First-principles data

* potassium peroxide (space group Cmce): HSE06 hybrid DFT theoretical minimum direct energy gap 4.08 eV, density ρ 2.39 g/cm^3, ΔE vs. competing phases -120 meV/atom; vs measured: density 2.4 g/cm³
* Y3PS3 (space group Pm-3m): HSE06 hybrid DFT theoretical minimum direct energy gap 1.13 eV
* Ra2CoNbO6 (space group I4/mmm): r2SCAN+U theoretical minimum direct energy gap 1.43 eV
* KMnFe4O8 (space group C2/m): r2SCAN+U theoretical minimum direct energy gap 1.56 eV
* KLiTe (space group P4/nmm): HSEsol theoretical minimum direct energy gap 3.30 eV, theoretical E_g (with SOC) 3.02 eV, density ρ 3.31 g/cm^3, ΔE vs. competing phases -59 meV/atom
* CsCuO (space group I4/mmm): HSE06 hybrid DFT theoretical minimum direct energy gap 2.46 eV
* SrCuScS3 (space group P2_1/m): HSEsol theoretical minimum direct energy gap 1.43 eV, density ρ 4.01 g/cm^3, ΔE vs. competing phases 14 meV/atom
* CsMnCrF6 (space group Imma): r2SCAN+U theoretical minimum direct energy gap 2.44 eV
* PbLa2ReO6 (space group P-1): r2SCAN meta-GGA theoretical minimum direct energy gap 1.35 eV
* Cs2Sn2IBr5 (space group P4/mbm): HSE06 hybrid DFT theoretical minimum direct energy gap 0.93 eV; vs measured: Cs2Sn2IBr5 (alloy, Pm-3m): band gap 1.71 eV (diffuse reflectance)
* Ba3CdTa2O9 (space group P-3m1): HSE06 hybrid DFT theoretical minimum direct energy gap 5.32 eV, density ρ 7.86 g/cm^3, ΔE vs. competing phases -43 meV/atom
* Cu2Be7Te8 (space group Imm2): HSE06 hybrid DFT theoretical minimum direct energy gap 1.46 eV
* strontium bromide (space group C2/m): r2SCAN meta-GGA theoretical minimum direct energy gap 4.86 eV
* CsAuClF2 (space group C2/m): HSE06 hybrid DFT theoretical minimum direct energy gap 2.83 eV
* MnSbSe2I (space group C2/m): r2SCAN+rVV10 theoretical minimum direct energy gap 1.24 eV
* NaTl2ScF6 (space group Fm-3m): HSE06 hybrid DFT theoretical minimum direct energy gap 5.72 eV